DFT results

[DFT (LDA)] Mg3N2 [P63/mmc], P substituting for N (6-fold site), 1 in 28: calculated width of the largest electronic gap close to EF = 1.433 eV, calculated energy separation between the highest filled and lowest empty states = 1.433 eV [observed: undoped Mg3N2 (Ia-3): band gap 2.8 eV]
[mBJ] hafnium vanadium tungsten oxide (HfV2WO10) [P4]: calculated width of the largest electronic gap close to EF = 1.885 eV, calculated energy separation between the highest filled and lowest empty states = 1.885 eV
[LC-ωPBE] RbKCd2As2 [P4mm]: calculated width of the largest electronic gap close to EF = 4.872 eV, calculated energy separation between the highest filled and lowest empty states = 4.872 eV
[DFT (r2SCAN)] barium zinc oxide (Ba2ZnO3) [C2/c], Ge incorporated on the Zn sublattice, 1 of 4 replaced: calculated width of the largest electronic gap close to EF = 2.524 eV, calculated energy separation between the highest filled and lowest empty states = 2.524 eV
[hybrid DFT (HSE06)] Ga4Al3P7 [I-4m2], O substituting for P (site 3 of 4), 7.14% O (remark: doubtful: the cells may differ in a second way, such as a distortion that only some of them made, so their differences needn't come from the stated change): calculated width of the largest electronic gap close to EF = 1.124 eV
[DFT (r2SCAN)] Sr3CaRu2O9 [P21/c] (remark: not the ground state): calculated width of the largest electronic gap close to EF = 0.682 eV, calculated energy separation between the highest filled and lowest empty states = 0.682 eV
[hybrid DFT (HSE06)] ordered Mg0.5Hg0.5Te [C2/c], Al incorporated on the Mg sublattice, dopant: Al, 25%: calculated width of the largest electronic gap close to EF = 0.752 eV, calculated energy separation between the highest filled and lowest empty states = 0.000 eV
[PBEsol+D3(BJ)] SrCO3 [Ama2]: calculated width of the largest electronic gap close to EF = 4.559 eV, calculated energy separation between the highest filled and lowest empty states = 4.559 eV
[MGGAC] AgBC4N4 [P-43m], Mo substituting for Ag, 1 in 4: calculated width of the largest electronic gap close to EF = 1.499 eV
[SCAN0] CaSO4 [P6422]: calculated width of the largest electronic gap close to EF = 8.706 eV, calculated energy separation between the highest filled and lowest empty states = 8.706 eV
[DD-r2SCANH] MgAl2O4 [Cmcm], S substituting for O (next to 4 Al), 6.25% S: calculated width of the largest electronic gap close to EF = 7.328 eV, calculated energy separation between the highest filled and lowest empty states = 7.328 eV
[SCAN0] SiO2 [I-42d]: calculated width of the largest electronic gap close to EF = 8.772 eV, calculated energy separation between the highest filled and lowest empty states = 8.772 eV [observed: SiO2 (phase not stated): band gap 9.0 eV (indirect)]
[PBEsol+U] Ba3Ti2MnO9 [P-3m1]: calculated width of the largest electronic gap close to EF = 1.270 eV, calculated energy separation between the highest filled and lowest empty states = 1.270 eV
[B1WC] HfGe3O8 [C2/m]: calculated width of the largest electronic gap close to EF = 3.645 eV, calculated energy separation between the highest filled and lowest empty states = 3.645 eV
[hybrid DFT (HSE06)] magnesium molybdenum oxide (Mg3MoO6) [R3]: calculated width of the largest electronic gap close to EF = 3.873 eV, calculated energy separation between the highest filled and lowest empty states = 3.873 eV
[GW (G₀W₀@HSE06)] GaAl5N5P [R3], As incorporated on the N sublattice (site 2 of 3), 1 of 10 replaced: calculated width of the largest electronic gap close to EF = 2.859 eV, calculated energy separation between the highest filled and lowest empty states = 2.859 eV
[hybrid DFT (HSE06)] SrSiO3 [Pm-3m], Ni incorporated on the Si sublattice, 1 of 8 replaced (remark: doubtful: the moment doesn't fit the electron count, so bands are partly filled on this k-mesh): calculated width of the largest electronic gap close to EF = 5.248 eV, calculated energy separation between the highest filled and lowest empty states = 0.000 eV, total spin moment per cell = 2.5 μB, largest on-site spin moment = 1.743 μB
[HISS] hexagonal U3O8 (remark: doubtful): calculated width of the largest electronic gap close to EF = 2.788 eV [observed: U3O8 (Amm2): band gap 1.89 eV (film, UV-vis spectroscopy)]
[hybrid DFT (HSE06)] yttrium scandium indium nitride (YSc4In3N8) [Pm], neutral N monovacancy (site 2 of 8), 32-atom host supercell (remark: doubtful: the moment doesn't fit the electron count, so bands are partly filled on this k-mesh): calculated width of the largest electronic gap close to EF = 1.614 eV, calculated energy separation between the highest filled and lowest empty states = 0.000 eV, total spin moment per cell = 0.500 μB, largest on-site spin moment = 0.050 μB
[DFT (PBEsol)] ilmenite-type MgGeO3, Co incorporated on the Mg sublattice, 1 of 8 replaced (remark: doubtful): calculated width of the largest electronic gap close to EF = 0.980 eV [observed: undoped MgGeO3 (Pbca): optical gap 5.68 eV (polycrystal, 295 K, diffuse reflectance)]
[DD-r2SCANH] Cs2RbAlCl6 [Fm-3m], neutral Cl interstitial, 30-atom cell (remark: doubtful): calculated width of the largest electronic gap close to EF = 4.364 eV
[r2SCAN+D4] BeO [P42/mnm]: calculated width of the largest electronic gap close to EF = 8.128 eV, calculated energy separation between the highest filled and lowest empty states = 8.128 eV [observed: BeO (P63mc): band gap 10.4 eV]
[hybrid DFT (HSE06)] Ga6AlSb7 [P1], Si substituting for Ga (site 5 of 6), 1 in 12: calculated width of the largest electronic gap close to EF = 0.752 eV, calculated energy separation between the highest filled and lowest empty states = 0.000 eV
[hybrid DFT (HSE06)] Sc2S3 [Fddd], Sb substituting for S (site 2 of 2), 1 in 24: calculated width of the largest electronic gap close to EF = 0.658 eV, calculated energy separation between the highest filled and lowest empty states = 0.658 eV, total spin moment per cell = 1 μB, largest on-site spin moment = 0.441 μB [observed: undoped Sc2S3 (Fddd): band gap 2.8 eV]
[DFT (r2SCAN)] scheelite-type CaWO4, Sn incorporated on the Ca sublattice, dopant: Sn, 25%: calculated width of the largest electronic gap close to EF = 3.043 eV, calculated energy separation between the highest filled and lowest empty states = 3.043 eV
[hybrid DFT (HSE06)] CdGeTeO6 [P312], N substituting for O, 1 in 18: calculated width of the largest electronic gap close to EF = 2.810 eV, calculated energy separation between the highest filled and lowest empty states = 2.810 eV, total spin moment per cell = 1 μB, largest on-site spin moment = 0.626 μB
[hybrid DFT (HSE06)] rhombohedral double perovskite Ba2BiTaO6, Y incorporated on the Ta sublattice, 1 of 4 replaced: calculated width of the largest electronic gap close to EF = 2.192 eV, calculated energy separation between the highest filled and lowest empty states = 0.000 eV, largest on-site spin moment = 0.179 μB [observed: Ba2BiTaO6 (R-3): band gap 3.2 eV (film, 40 nm, optical absorption)]
[hybrid DFT (HSE06)] Al3P2As [P21], C incorporated on the P sublattice (site 2 of 2), 1 of 16 replaced: calculated width of the largest electronic gap close to EF = 2.354 eV, calculated energy separation between the highest filled and lowest empty states = 0.000 eV
[DD-RSH-CAM] ordered Mg0.5Cd0.5Se0.75Te0.25 [Cm], Cu incorporated on the Cd sublattice (next to 4 Se), 1 of 8 replaced (remark: doubtful): calculated width of the largest electronic gap close to EF = 2.020 eV, calculated energy separation between the highest filled and lowest empty states = 2.020 eV
[hybrid DFT (HSE06)] Rb5SrK2Zn4Ge4 [Cm], far pair: calculated width of the largest electronic gap close to EF = 0.425 eV, largest on-site spin moment = 0.000 μB
[hybrid DFT (HSE06)] NbS3-I [P-1], Ag substituting for Nb (site 2 of 2), 1 in 8 (remark: doubtful): calculated width of the largest electronic gap close to EF = 0.616 eV, calculated energy separation between the highest filled and lowest empty states = 0.616 eV [observed: undoped NbS3 (P-1): band gap 1.0 eV (photoconduction edge)]
[HISS+SOC] cadmium zinc telluride (Cd6ZnTe7) [R3m]: calculated width of the largest electronic gap close to EF = 1.629 eV, calculated energy separation between the highest filled and lowest empty states = 1.629 eV